Computed values

With PBE0, we obtain for In3GaP4 (Amm2) (at 6 GPa) a computed Eg of 2.40 eV. Experiment gives In0.75Ga0.25P (P63mc) a band gap of 1.6 eV (nanostructure, 10 K, photoluminescence assigned to band-to-band emission).
Calculations on CaSrRb₂Br₆ (P2₁/c, No. 14) with r²SCANh yield a computed Eg of 5.81 eV.